{"compound": "YSeO3F", "space_group": "P21/m", "system": "-0.75% uniaxial strain along [100]", "method": "r²SCAN", "static permittivity": 8.0}
{"compound": "NaLiCuPS4", "space_group": "I-4", "system": "+0.8% biaxial strain in the (001) plane", "method": "r²SCAN+D3(BJ)", "static permittivity": 8.5}
{"compound": "cubic Ba2CdH6", "space_group": "Fm-3m", "method": "PBEsol+D3(BJ)", "static permittivity": 18.8}
{"compound": "orthorhombic InAl3As4", "space_group": "Pmm2", "method": "r²SCAN+D3(BJ)-ATM", "static permittivity": 11.1}
{"compound": "tetragonal Cs2SeI4", "space_group": "I4/mmm", "system": "+3% equibiaxial strain in (001), other strain components zero", "method": "r²SCAN+D4", "static permittivity": 6.8}
{"compound": "orthorhombic BaSrCdAs2", "space_group": "Cmc2_1", "method": "r²SCAN", "remark": "doubtful", "static permittivity": 16.7}
{"compound": "Li2AlGaSe4", "space_group": "I-4", "method": "r²SCAN", "static permittivity": 7.5}
{"compound": "cubic Hg3PbS4", "space_group": "P-43m", "method": "PBEsol", "static permittivity": 18.1}
{"compound": "rhombohedral lead hafnate", "space_group": "R3m", "method": "PBEsol", "static permittivity": 49.2, "measured": "PbHfO3 (perovskite): static permittivity 100"}
{"compound": "monoclinic La2LuAlO6", "space_group": "P2_1/c", "method": "PBEsol", "static permittivity": 26.0}
{"compound": "trigonal Sc2In3Ga3N8", "space_group": "P3m1", "method": "PBEsol", "remark": "doubtful", "static permittivity": 13.1}
{"compound": "monoclinic Na2AcLuSe4", "space_group": "P2/m", "method": "PBEsol", "static permittivity": 16.0}
{"compound": "Rb4SeTe", "space_group": "R-3m", "system": "-1.2% biaxial strain in the (11-20) plane", "method": "r²SCAN", "static permittivity": 5.7}
{"compound": "LiTaPtZn", "space_group": "F-43m", "method": "PBEsol", "remark": "doubtful", "static permittivity": 29.9}
{"compound": "tetragonal CuBTe2", "space_group": "I-42d", "method": "PBEsol", "remark": "doubtful", "static permittivity": 12.6}
{"compound": "FrInO2", "space_group": "I-42d", "system": "+2% uniaxial strain along [100], other dimensions held", "method": "r²SCAN", "static permittivity": 13.8}
{"compound": "chalcopyrite lithium indium selenide", "method": "r²SCAN", "static permittivity": 8.3, "measured": "LiInSe2 (orthorhombic, Pna21): static permittivity 8.5"}
{"compound": "tetragonal FrGaO2", "space_group": "I-42d", "method": "r²SCAN", "static permittivity": 13.1}
{"compound": "rhombohedral Ba2CuO2F", "space_group": "R-3m", "system": "+2% equibiaxial strain in (0001), other strain components zero", "method": "r²SCAN", "static permittivity": 13.7}
{"compound": "α-ZnP2", "space_group": "P43212", "system": "-0.75% uniaxial strain along [001]", "method": "r²SCAN", "static permittivity": 9.9, "measured": "unstrained ZnP2 (P21/c): static permittivity 9.1 (along a)"}
{"compound": "tetragonal CsCd2GaSe4", "space_group": "I-42m", "method": "r²SCAN", "remark": "doubtful", "static permittivity": 12.0}
{"compound": "tetragonal BaSr3S4", "space_group": "P4/mmm", "method": "PBEsol", "static permittivity": 12.9}
{"compound": "rhombohedral BaCa2SeO6", "space_group": "R-3", "system": "+2% equibiaxial strain in (0001), other strain components zero", "method": "r²SCAN", "static permittivity": 14.5}
{"compound": "InAl4Sb5", "space_group": "Cm", "method": "PBEsol", "remark": "doubtful", "static permittivity": 14.3}